Simulation summary

## Zr8Si [I4/mmm]
r2SCAN results
V/N: 21.7 Å^3/atom

## nickel carbide [P6322, #182]
r2SCAN results
V/N: 9.6 Å^3/atom

## Ti2HfIr2CoAlGa [I212121]
HSE06 results
V/N: 14.7 Å^3/atom

## Cd2Hg8Se3S5Te2 [C2, #5]
PBEsol results
V/N: 28.0 Å^3/atom

## AgIn2SbTe2 [Cmc21, #36]
HSE06 results
V/N: 34.9 Å^3/atom

## La4Zn4SiGe3 [C2, #5]
PBEsol results
V/N: 22.1 Å^3/atom

## ordered Ba0.25Sr0.75S [P4/mmm, #123]
r²SCAN+D3(BJ) results
V/N: 28.6 Å^3/atom

## LaY3Hf3 [Amm2]
HSE06 results
V/N: 28.8 Å^3/atom

## full-Heusler ScPd2Pb
OFR2 results
V/N: 18.0 Å^3/atom

## Ta3NbNi2Si4 [Cm]
PBEsol results
V/N: 13.9 Å^3/atom

## Sr4Ca3 [I4/mmm]
r2SCAN results
V/N: 50.4 Å^3/atom

## tungsten diboride [R-3m, #166]
PBEsol results
V/N: 9.4 Å^3/atom
experiment: WB2 (P6/mmm): volume 8.03 Å³/atom (diffraction)

## Ta2W4Ga7B [C2, #5]
r2SCAN results
V/N: 14.9 Å^3/atom

## KIrF6 [R-3m]
HSE06 results
V/N: 16.1 Å^3/atom

## Sc3Cu3SiGe2 [P-62m, #189]
r2SCAN results
V/N: 15.8 Å^3/atom

## Rb4RhO4 [C2/m]
HSE06 results
V/N: 21.6 Å^3/atom

## Hf2Ti2Ni4Si3Ge [Cm, #8]
HSE06 results
V/N: 15.0 Å^3/atom

## PtSnS [Pca21, #29]
PBEsol results
V/N: 19.0 Å^3/atom

## ScSnSbTe4 [Cm, #8]
rev-vdW-DF2 results
V/N: 31.4 Å^3/atom

## YGeS [P4/nmm, #129]
r²SCAN+D3(BJ) results
V/N: 20.6 Å^3/atom

## NiAg2Cu4 [R3m, #160]
MACE-MPA-0 (machine-learned potential) results
V/N: 13.8 Å^3/atom

## NbVO5 [P4/nmm]
HSE06 results
V/N: 13.4 Å^3/atom

## hcp Sn [P63/mmc]
r2SCAN results
V/N: 27.0 Å^3/atom
experiment: Sn (I41/amd): volume 27.05 Å³/atom (diffraction)

## AtBr3 [Cmc21, #36]
rVV10 results
V/N: 35.4 Å^3/atom

## MgZnSiGeO6 [Cm]
MACE-MPA-0 (machine-learned potential) results
V/N: 9.1 Å^3/atom

## Cd4ZnSTeSe3 [C2, #5]
PET-MAD-S 1.6 (machine-learned potential) results
V/N: 28.0 Å^3/atom

## Hf4TeSe3H4I4 [R3m, #160]
HSE06+D3 results
V/N: 21.0 Å^3/atom

## GdScO3 [Pnma]
HISS results
V/N: 12.4 Å^3/atom
experiment: volume 12.47 Å³/atom (diffraction)

## HfZrVSe6 [R3, #146]
LDA results
V/N: 21.5 Å^3/atom

## Rh3Pt4 [Fmmm, #69]
PBEsol results
V/N: 14.4 Å^3/atom

## BaCa2Ag3O6 [C2/m, #12]
PBEsol results
V/N: 14.3 Å^3/atom

## CsRb3Cd2Pb2 [Pm, #6]
PET-OMat-S (machine-learned potential) results
V/N: 46.6 Å^3/atom